Computed values

- AlB3N2P2 [R3m], at 6 GPa: DFT (PBE) directionally averaged hole effective mass (harmonic mean) 0.408 m_0
- rhombohedral AgLaO2 [R-3m, no. 166], at a pressure of 10 GPa: HSE06+D3(BJ) calculated bandgap 4.14 eV
- monoclinic ScLa5O9 [Cm, no. 8]: DFT (PBEsol) (remark: doubtful) directionally averaged hole effective mass (harmonic mean) 3.559 m_0
- MgGeO3 [R32], -1.6% biaxial strain in the (11-20) plane: rigid-ion Morse (force field) E_strain 6.237 meV per atom, half-trace of the in-plane stress tensor (compression negative) -6.541 GPa
- hexagonal MnHfB [P-62m, no. 189]: optB88-vdW atomic volume 12.3 A^3/atom
- cubic Al3Co [Pm-3m, no. 221], [111] axis strained by +2.4%, remaining dimensions unchanged: DFT-LDA D(E) averaged from about 0.2 eV below to about 0.2 eV above EF 0.398 states/eV per atom, mean Fermi speed 5.389 10⁵ m/s, E_strain 5.259 meV per atom, uniaxial stress σ (positive in tension) 5.034 GPa
- willemite-II Si3N4 [I-43d, no. 220], +2% (001) biaxial strain: DFT-LDA E_strain 8.603 meV per atom, half-trace of the in-plane stress tensor (compression negative) 7.309 GPa
- tetragonal V2LaKO6 [P4/mmm, no. 123]: DFT (PBE) atomic volume 11.6 A^3/atom
- cubic TiTa3B4 [Pm-3m, no. 221]: PET-OMat-S (machine-learned potential) (remark: without LO-TO splitting) highest-frequency Γ mode without LO–TO splitting 620 cm-1
- matlockite (PbFCl), at a pressure of 4 GPa: r2SCAN meta-GGA volume strain εV -5.865 %
- CaCu5-type Co5La [P6/mmm, no. 191]: rVV10 D(E) averaged from about 0.2 eV below to about 0.2 eV above EF 1.615 states/eV per atom, DOS spin polarization near EF -77.68 %, largest local magnetic moment (spin contribution) 1.437 μB; vs measured: ordered moment = 1.6 μB (for Co, 293 K, time-of-flight neutron powder diffraction)
- tetragonal ScYN2 [P4/mmm, no. 123], +1.6% axial strain in the [110] direction: WC E_strain 3.148 meV per atom, uniaxial stress σ (positive in tension) 4.898 GPa